HSE06@PBE predicts that a 2D sheet of Mo2SeS3 (uniaxial strain of -2.4% parallel to the shortest primitive vector) (remark: doubtful) has an ionisation energy of 5.6 eV. DFT (PBE) gives FeCoNi (I4mm, no. 107) a net spin moment of 1.6 μB per atom. Experimentally, Fe0.333Co0.333Ni0.333 (alloy, Fm-3m) has a saturation moment per atom of 1.702 μB (5 K, SQUID magnetometry). r2SCAN meta-GGA predicts that In2Ga2P2SbAs (Pm, no. 6) (Pm ordering, 46% unlike pairs) has a V/N of 26 A^3/atom. PBE+U predicts that K2VO3 (Cmcm) has a largest local magnetic moment (spin contribution) of 1.060 Bohr magnetons.